First-principles data

* Ti$_{3}$SiO [#63]: a learned potential, quasi-harmonic to first order, on a structure that the potential relaxed and DFT didn't α$_{c}$ (300 K, MLIP) 7.0 ppm/K
* Ba2MgIrO6 [Fm-3m]: a learned potential, quasi-harmonic to first order, on a structure that the potential relaxed and DFT didn't α$_{c}$ (300 K, MLIP) 10.3 ppm/K
* Mg$_{2}$SiO$_{4}$ (dimagnesium silicate) [#62]: a learned potential, quasi-harmonic to first order, on a structure that the potential relaxed and DFT didn't α$_{c}$ (300 K, MLIP) 6.3 ppm/K; vs experimental value: linear thermal expansion coefficient 6 10⁻⁶/K (along c, 298 K, powder XRD)